Computed values

Q: What does HISS give for MoPt2 in Immm ((100) plane strained biaxially by +0.8%)?
A: The N(E) within ~0.2 eV of EF is 0.464 states/eV per atom, the average band velocity magnitude at EF is 6.838 10⁵ m/s, the energy difference ΔE with respect to the unstrained lattice is 3.805 meV per atom and the ⟨σ∥⟩ (tension positive) is 5.200 GPa.

Q: What does PBEsol give for LaRh2Zn3 in P6/mmm (+1% uniaxial strain along [1-100])?
A: The N(E) within ~0.2 eV of EF is 0.522 states/eV per atom, the energy difference ΔE with respect to the unstrained lattice is 0.399 meV per atom and the uniaxial stress σ (positive in tension) is 0.722 GPa.

Q: What does r2SCAN-L give for ZnPt2Si2 in C2/m?
A: The N(E) within ~0.2 eV of EF is 0.283 states/eV per atom.

Task: estimate the HSE06 result for In5Sn in C2.
Answer: N(E) within ~0.2 eV of EF 0.404 states/eV per atom

Task: estimate the r²SCAN result for Ba2CoSbO6 in Fm-3m (remark: not the ground state; doubtful: the run may have ended in a false, metastable or unconverged electronic or spin state).
Answer: N(E) within ~0.2 eV of EF 0.569 states/eV per atom

Q: What does PBEsol give for TaPd in P4/nmm (+1.6% [100] uniaxial strain, lateral dimensions fixed)?
A: The N(E) within ~0.2 eV of EF is 0.558 states/eV per atom, the average band velocity magnitude at EF is 4.411 10⁵ m/s, the energy difference ΔE with respect to the unstrained lattice is 3.666 meV per atom and the uniaxial stress σ (positive in tension) is 4.384 GPa.

Q: What does SCAN give for CoAl (cobalt monoaluminide) in P6/mmm?
A: The N(E) within ~0.2 eV of EF is 0.755 states/eV per atom, the spin polarization near EF is -50.97 % and the largest on-site spin moment is 1.305 Bohr magnetons.

Task: estimate the HISS+SOC result for TaPd2Al in P4/mmm ((001) plane strained biaxially by +2%).
Answer: N(E) within ~0.2 eV of EF 0.471 states/eV per atom, average band velocity magnitude at EF 6.461 10⁵ m/s, energy difference ΔE with respect to the unstrained lattice 6.283 meV per atom and ⟨σ∥⟩ (tension positive) 4.202 GPa

Q: What does PBEsol give for Pb5Si3 in Cm (in the Sn5Si3 lattice)?
A: The N(E) within ~0.2 eV of EF is 0.127 states/eV per atom.

Q: What does r2SCAN+SOC give for YAu4CuGa2 in P4/mmm?
A: The N(E) within ~0.2 eV of EF is 0.357 states/eV per atom.

Task: estimate the r²SCAN result for B33 ZrAl.
Answer: N(E) within ~0.2 eV of EF 0.612 states/eV per atom

Task: estimate the PBEsol result for Sr2Cr3As2O2 in I-4m2 (at 4 GPa).
Answer: N(E) within ~0.2 eV of EF 0.398 states/eV per atom, spin polarization near EF 35.22 % and largest on-site spin moment 2.601 Bohr magnetons
When Sr2Cr3As2O2 (I4/mmm) at ambient pressure is measured, the ordered moment is 2.19 μB (for Cr, 4 K, neutron powder diffraction).

Q: What does AM05 give for RuB in P-6m2 (-1% biaxial strain in the (10-10) plane)?
A: The N(E) within ~0.2 eV of EF is 0.272 states/eV per atom, the average band velocity magnitude at EF is 6.715 10⁵ m/s, the energy difference ΔE with respect to the unstrained lattice is 4.771 meV per atom and the ⟨σ∥⟩ (tension positive) is -7.575 GPa.

Q: What does PBEsol+SOC give for Pt2CuSi in P4/mmm?
A: The N(E) within ~0.2 eV of EF is 0.352 states/eV per atom and the average band velocity magnitude at EF is 5.812 10⁵ m/s.

Task: estimate the PBEsol result for AgInTe2 in R-3m (remark: doubtful).
Answer: N(E) within ~0.2 eV of EF 0.501 states/eV per atom

Q: What does PBEsol give for CuAlTe2 (copper aluminium ditelluride) in R3m (+4.5% [1-100] uniaxial strain, lateral dimensions fixed)?
A: The N(E) within ~0.2 eV of EF is 0.113 states/eV per atom, the energy difference ΔE with respect to the unstrained lattice is 14.30 meV per atom and the uniaxial stress σ (positive in tension) is 3.704 GPa.

Q: What does MS1 give for BaNa2La in P4/mmm (in the BaCa2La lattice)?
A: The N(E) within ~0.2 eV of EF is 1.814 states/eV per atom and the average band velocity magnitude at EF is 2.184 10⁵ m/s.

Q: What does PBEsol+SOC give for FeCr2SnO6 in R3?
A: The N(E) within ~0.2 eV of EF is 0.510 states/eV per atom, the largest on-site spin moment is 3.525 Bohr magnetons and the maximum magnitude of the site-projected orbital moment is 0.108 Bohr magnetons.

Task: estimate the OFR2 result for ordered Ge0.5Si3.5C in R3m ((0001) plane strained biaxially by -1%).
Answer: N(E) within ~0.2 eV of EF 0.087 states/eV per atom, energy difference ΔE with respect to the unstrained lattice 2.654 meV per atom and ⟨σ∥⟩ (tension positive) -2.170 GPa

Q: What does r²SCAN give for ErInCu4 in F-43m (in the ErAuCu4 lattice)?
A: The N(E) within ~0.2 eV of EF is 0.396 states/eV per atom, the spin polarization near EF is -76.36 % and the largest on-site spin moment is 2.912 Bohr magnetons.

Task: estimate the optB88-vdW result for ScIrZn2 in I4/mmm.
Answer: N(E) within ~0.2 eV of EF 0.353 states/eV per atom and average band velocity magnitude at EF 6.526 10⁵ m/s

Q: What does r²SCAN give for Ti4GaC2As in P-6m2?
A: The N(E) within ~0.2 eV of EF is 0.527 states/eV per atom.

Q: What does r2SCAN+SOC give for Y2CuAgSn in Amm2?
A: The N(E) within ~0.2 eV of EF is 0.677 states/eV per atom.

Q: What does PBEsol give for PbGe in P63mc (on the lattice of SnGe)?
A: The N(E) within ~0.2 eV of EF is 0.111 states/eV per atom.

Q: What does MS2 give for TiAuIn2 in P4/mmm ([001] axis strained uniaxially by -2.4%)?
A: The N(E) within ~0.2 eV of EF is 0.520 states/eV per atom, the average band velocity magnitude at EF is 4.532 10⁵ m/s, the energy difference ΔE with respect to the unstrained lattice is 3.773 meV per atom and the uniaxial stress σ (positive in tension) is -2.544 GPa.

Q: What does HSE06 give for BaIrNiCu in R3m (-0.8% biaxial strain in the (0001) plane)?
A: The N(E) within ~0.2 eV of EF is 0.262 states/eV per atom, the energy difference ΔE with respect to the unstrained lattice is 2.535 meV per atom and the ⟨σ∥⟩ (tension positive) is -2.412 GPa.

Task: estimate the rev-vdW-DF2 result for BaAg2AuZn in I4mm.
Answer: N(E) within ~0.2 eV of EF 0.407 states/eV per atom

Task: estimate the PBEsol result for TiAs in P63/mmc (at 2.5 GPa).
Answer: N(E) within ~0.2 eV of EF 0.406 states/eV per atom

Q: What does r²SCAN give for CaZnGa in P63/mmc (at 0.5 GPa)?
A: The N(E) within ~0.2 eV of EF is 0.402 states/eV per atom.

Task: estimate the r²SCAN result for CuAgZn2 in Fm-3m (on the lattice of PdAgZn2).
Answer: N(E) within ~0.2 eV of EF 0.240 states/eV per atom, average band velocity magnitude at EF 14.36 10⁵ m/s, free-carrier plasma energy averaged over all directions 9.558 eV and orientation-averaged ρλ product 7.923 10⁻¹⁶ Ω m²

Q: What does r²SCAN give for NaS3 (disodium hexasulfide) in Imm2?
A: The N(E) within ~0.2 eV of EF is 0.158 states/eV per atom and the average band velocity magnitude at EF is 5.570 10⁵ m/s.

Q: What does HSEsol give for SrMgZn2 in R3m?
A: The N(E) within ~0.2 eV of EF is 0.463 states/eV per atom and the average band velocity magnitude at EF is 6.715 10⁵ m/s.